LiRuPdIn (space group F-43m) by MS2 (remark: doubtful: it includes the strain energy of another functional's geometry) => formation energy per atom -0.10 eV atom⁻¹
Ta₄Ti₃ (space group P6/mmm, No. 191) by hybrid DFT (HSE06) => formation energy per atom 0.16 eV atom⁻¹
half-Heusler LuPtBi by hybrid DFT (HSE06) (remark: doubtful: it includes the strain energy of another functional's geometry) => formation energy per atom -1.20 eV atom⁻¹
ordered Zr₂Ge₀.₅Si₀.₅ (space group I422, No. 97), -1.5% isotropic strain within the (100) plane by MACE-MPA-0 (machine-learned potential) => cell volume per atom 19.4 Å3/atom
HfTiSe₂Te₂ (space group P3m1, No. 156), biaxially strained by +2% in the (0001) plane, cell otherwise fixed by DFT (r2SCAN) => average DOS within approximately ±0.2 eV of the Fermi level 0.237 states/eV per atom
Cs₂CdZrO₄ (space group I4̄, No. 82) by LAK (remark: doubtful: it includes the strain energy of another functional's geometry) => formation energy per atom -2.37 eV atom⁻¹
Cs2LiInF6 (space group P-3m1), +1.5% shear strain between [11-20] and [0001] by PET-OMAD-S (machine-learned potential) (remark: without LO-TO splitting) => highest phonon wavenumber at q = 0 (without LO–TO splitting) 503 cm^-1
Mo₇Cu (space group P4/mmm, No. 123) by mBEEF (remark: doubtful: it includes the strain energy of another functional's geometry) => formation energy per atom 0.17 eV atom⁻¹
LaIrCo2 (space group C2/m) by optPBE-vdW => cell volume per atom 18.9 Å3/atom
Zr₂NS (space group P6₃/mmc, No. 194) by DFT (r2SCAN) => cell volume per atom 15.0 Å3/atom
ScSH (space group P-6m2) by MS2 => theoretical lowest direct bandgap 1.397 eV
A15 Nb₃Rh by DFT (r2SCAN) => cell volume per atom 17.0 Å3/atom; vs experimental value: volume = 16.73 Å³/atom (diffraction)
NiAs-type PtSn (space group P6₃/mmc, No. 194) by PET-OMAD-S (machine-learned potential) (remark: without LO-TO splitting) => highest phonon wavenumber at q = 0 (without LO–TO splitting) 187 cm^-1
AlVO₄ (space group P2/c, No. 13), P = 3 GPa by DFT (PBEsol) => cell volume per atom 9.0 Å3/atom
chalcopyrite ZnSiSb₂, +1% isotropic strain within the (100) plane by optB88-vdW (remark: doubtful: the gap is so narrow that the bands may be crossed or inverted) => theoretical lowest direct bandgap 0.143 eV
Ga₃Al₃P₄Bi₂ (space group Pmm2, No. 25) by rSCAN (remark: doubtful: it includes the strain energy of another functional's geometry) => formation energy per atom -0.35 eV atom⁻¹
WC-type ZrTe by DFT (PBEsol) => average DOS within approximately ±0.2 eV of the Fermi level 0.144 states/eV per atom
Mg₃HgS₂Se₂ (space group R3m, No. 160) by SevenNet-0 (machine-learned potential) (remark: without LO-TO splitting) => highest phonon wavenumber at q = 0 (without LO–TO splitting) 338 cm^-1
La₂Cr₂O₃S₂ (space group I4/mmm, No. 139) by PET-OMat-S (machine-learned potential) (remark: not the ground state; without LO-TO splitting) => highest phonon wavenumber at q = 0 (without LO–TO splitting) 512 cm^-1
ScHfTi₂N₄ (space group P2/m, No. 10) by DFT (PBEsol) => wavenumber of the lowest-lying optical phonon at the Brillouin zone centre (negative if imaginary) 161.9 cm^-1, electron-phonon coupling constant λ 0.519, mean free path of electrons at room temperature 5.527 nm
BaAlNiGe₂ (space group F222, No. 22) by DFT (r2SCAN) (remark: doubtful: it relaxed to a cell whose proportions differ from the given one's by over 8%) => average DOS within approximately ±0.4 eV of the Fermi level 0.427 states/eV per atom, maximum zone-centre phonon frequency ω_max of the modelled cell 329.8 cm^-1, formation energy referenced to the I4/mmm phases of BaAl₂Ge₂ and BaNi₂Ge₂ 44.42 meV per atom
ordered W₀.₅Mo₀.₅Si₂ (space group P4/nmm, No. 129) by PET-OMat-S (machine-learned potential) => modulus of rigidity (Hill average) 161.9 GPa, E_VRH 386.1 GPa, elastic constant C11 374.1 GPa, elastic constant C12 133.0 GPa, elastic constant C13 99.69 GPa, elastic constant C33 473.1 GPa
Ge₂PtS₆ (space group C2/m, No. 12) by r2SCAN+rVV10 (remark: doubtful) => directional harmonic mean hole mass ⟨1/mh*⟩⁻¹ 0.635 m_0
cinnabar-type HgTe, -1% isotropic strain within the (112̄0) plane by hybrid DFT (HSE06) => theoretical lowest direct bandgap 1.356 eV, strain-induced change in total energy 0.991 meV per atom, direction-averaged in-plane stress σip (positive for tension) -0.391 GPa; vs experimental value: unstrained HgTe (zincblende, F-43m): band gap = 0.0 eV (298 K, zero-gap, direct)
Sn₅Si (space group P6̄2m, No. 189) by hybrid DFT (HSE06) (remark: doubtful) => average DOS within approximately ±0.2 eV of the Fermi level 0.388 states/eV per atom
Ba₂ZrMnO₆ (space group Fm3̄m, No. 225) by DFT (r2SCAN) (remark: not the ground state) => lattice parameter along the a axis 8.075 angstrom, theoretical density 6.520 g/cm³, mean nearest-neighbor separation 2.135 angstrom
Ti₄Ru₃Ag (space group Pmmm, No. 47) by DFT (PBEsol) => Debye characteristic temperature from elastic data 327.6 K
LaCuSi (space group P6̄m2, No. 187), keeping the LaZnSi lattice by DFT (PBEsol) => magnetic moment per atom 0.00 μ_B/atom
SiS₂ (space group Pnnm, No. 58) by hybrid DFT (HSE06) => theoretical density 3.022 g/cm³, mean nearest-neighbor separation 2.219 angstrom, lattice parameter along the a axis 5.338 angstrom, b 5.794 angstrom, cell length c 3.277 angstrom, average nearest-neighbor distance at the 6-coordinate Si site 2.310 angstrom; vs experimental value: SiS2 (orthorhombic, Ibam): density = 2.02 g/cm³
La₂ZnTiO₆ (space group R3̄, No. 148) by DFT (PBEsol) (remark: without LO-TO splitting) => highest phonon wavenumber at q = 0 (without LO–TO splitting) 711 cm^-1
Ta₂N (space group P6₃/mmc, No. 194) by hybrid DFT (HSE06) => cell volume per atom 13.3 Å3/atom
CdZn₄SeTe₄ (space group Imm2, No. 44) by DFT-LDA => wavenumber of the lowest-lying optical phonon at the Brillouin zone centre (negative if imaginary) 41.68 cm^-1